How well do first-principles methods describe Cs2PbTa6Cl18 (R-3)?

Volume. Calculations give 25.85 Å³/atom with r²SCAN. Experiment gives 24.98 Å³/atom (diffraction).